DFT results

Crystal & Symmetry & Case & Theory & Remark & Result & measured \\
\hline
rock-salt VN & Fm-3m & - & DFT-PBEsol & - & density of states N(E) averaged over approximately E$_F$ ± 0.2 eV 0.815 states/eV per atom; average electron speed at the Fermi level 4.594 10⁵ m/s & - \\
cubic BaO$_3$Ti & Pm$\bar{3}$m & +1.5% biaxial strain in the (110) plane & PET-OMat-S (machine-learned potential) & - & V/N 13.4 Å³ per atom & unstrained BaO3Ti (Pm-3m): volume 13.61 Å³/atom (diffraction) \\
YNi2B2C & I4/mmm & - & DFT-PBE & - & length of lattice vector a 3.545 Å; unit cell dimension c 10.40 Å; D$_{calc}$ 6.095 g cm⁻³; mean nearest-neighbor separation 1.862 Å; smallest first-neighbour distance of boron 1.495 Å; distance from boron to the furthest atom in its first coordination sphere 1.495 Å & a = 3.533 Å (298 K) \\
ordered Ga$_{0.5}$Al$_{0.5}$P$_{0.375}$As$_{0.625}$ & Pm & -0.8% uniaxial strain along [010] & PET-OMat-S (machine-learned potential) & - & V/N 22.5 Å³ per atom & - \\
SrSbO3 & Pm-3m & - & DFT-PBEsol & - & V/N 14.5 Å³ per atom & - \\
B$_5$InP$_2$Sb$_4$ & P3m1 & - & MACE-MPA-0 (machine-learned potential) & - & V/N 18.6 Å³ per atom & - \\
CaO$_4$Sn$_2$Zn & I4mm & -1% biaxial strain in the (001) plane & PBE+D3(BJ) & - & length of lattice vector a 5.502 Å; unit cell dimension c 9.246 Å; D$_{calc}$ 4.827 g cm⁻³; mean nearest-neighbor separation 2.083 Å; smallest first-neighbour distance of zinc 1.998 Å; distance from zinc to the furthest atom in its first coordination sphere 1.998 Å & - \\
SnGeS2Se2 & Pm & +1.6% uniaxial strain along [001] & vdW-DF-cx & - & computed minimum vertical band gap 0.408 eV & - \\
ordered GeS$_{0.25}$Se$_{0.25}$Te$_{0.5}$ & - & 2D sheet, +1% biaxial strain in its plane & DFT-PBE & doubtful & ionisation energy 4.53 eV & - \\
CuO$_2$Sn & I4mm & - & DFT-r2SCAN & doubtful & magnetic moment 0.24 Bohr magnetons per atom & - \\
MoSTe & R3m & +3% biaxial strain in the (0001) plane & DFT (LDA) & - & V/N 21.2 Å³ per atom & - \\
ordered Sn$_{0.5}$Ge$_{0.5}$ & P3m1 & -2.4% uniaxial strain along [0001] & DFT-PBEsol & doubtful & ΔE vs. the undeformed cell 4.896 meV atom⁻¹ & - \\
Se$_2$W & - & 2D sheet & revPBE & - & computed electronic band gap 1.50 eV & - \\
Co$_2$Cu$_2$Ni$_3$ & Cm & - & EAM (force field) & - & lowest optical phonon frequency at Γ (imaginary shown as negative) 119.8 cm-1 & - \\
Li2CdPb & Fm-3m & - & PET-OMat-S (machine-learned potential) & - & polycrystalline shear modulus in the Voigt-Reuss-Hill approximation 12.64 GPa; E$_{VRH}$ 33.48 GPa; single-crystal elastic constant C11 36.70 GPa; single-crystal elastic constant C12 29.35 GPa; single-crystal elastic constant C44 26.97 GPa; Poisson's ratio (Hill) 0.325 & - \\
TaNbC & P3m1 & - & AM05 & - & heat of formation -0.61 eV/atom & - \\
CdMg$_2$S$_5$Sn$_2$ & I4/mmm & - & vdW-DF-cx & - & density of states N(E) averaged over approximately E$_F$ ± 0.2 eV 0.139 states/eV per atom & - \\
Fe2PtPdNi4 & Pmmm & +2% biaxial strain in the (001) plane & DFT-PBE & - & computed electronic band gap 0.00 eV & - \\
KLaO$_6$Ru$_2$ & Amm2 & +3.6% biaxial strain in the (001) plane, other dimensions held & MACE-MPA-0 (machine-learned potential) & without LO-TO splitting & highest phonon wavenumber at q = 0 (without LO–TO splitting) 472 cm-1 & - \\
CuO & P42/mmc & +3% biaxial strain in the (001) plane, other dimensions held & DFT-PBE & - & density of states N(E) averaged over approximately E$_F$ ± 0.2 eV 0.556 states/eV per atom; average electron speed at the Fermi level 2.984 10⁵ m/s; ΔE vs. the undeformed cell 12.13 meV atom⁻¹ & - \\
Al$_4$CuRu & P4/mmm & - & PW91 & doubtful: it includes the strain energy of another functional's geometry & heat of formation -0.30 eV/atom & - \\
wurtzite AlN & - & at 12 GPa & DFT-PBE & without LO-TO splitting & highest phonon wavenumber at q = 0 (without LO–TO splitting) 753 cm-1 & AlN (F-43m): highest zone-centre phonon 646 cm⁻¹ (film, infrared spectroscopic ellipsometry) \\
21R-SiC & R3m & - & PBE+D3(BJ) & - & computed minimum vertical band gap 3.003 eV & SiC (cubic, F-43m): smallest direct gap 6.0 eV (300 K) \\
CdMnS$_2$ & Cm & - & vdW-DF-cx & - & magnetic moment 1.25 Bohr magnetons per atom & - \\
La$_2$O$_6$RuTi & P4/mmm & - & SevenNet-l3i5 (machine-learned potential) & - & V/N 12.6 Å³ per atom & - \\
hexagonal InN & - & +1.5% shear strain between [11-20] and [0001] & PET-OMAD-S (machine-learned potential) & - & ΔE vs. the undeformed cell 0.482 meV atom⁻¹; shear component of the stress tensor 0.656 GPa & - \\
VNb2TaC4 & R3m & +1.5% uniaxial strain along [0001] & DFT-PBE & - & average lateral strain -0.372 % & - \\
Br$_2$Sn & P$\bar{3}$m1 & - & rev-vdW-DF2 & - & single-crystal elastic constant C33 18.91 GPa; single-crystal elastic constant C44 7.39 GPa; Poisson's ratio (Hill) 0.296 & - \\
BiCl$_6$Cs$_2$Na & P4/mmm & at 8 GPa & DFT-r2SCAN & - & directionally averaged hole effective mass (harmonic mean) 0.494 mₑ & - \\
Cu2AlGaO4 & P-3m1 & - & SevenNet-l3i5+D3(BJ) (machine-learned potential) & - & polycrystalline shear modulus in the Voigt-Reuss-Hill approximation 64.68 GPa; E$_{VRH}$ 172.2 GPa; single-crystal elastic constant C11 249.4 GPa; single-crystal elastic constant C12 79.95 GPa; single-crystal elastic constant C13 109.9 GPa; single-crystal elastic constant C33 542.2 GPa & - \\
O$_5$RuW & I4mm & - & DFT-PBE & - & magnetic moment 0.16 Bohr magnetons per atom & - \\
Cu2CdSnO4 & P-3m1 & +1% biaxial strain in the (10-10) plane & DFT-PBEsol & doubtful & magnetic moment 0.07 Bohr magnetons per atom & - \\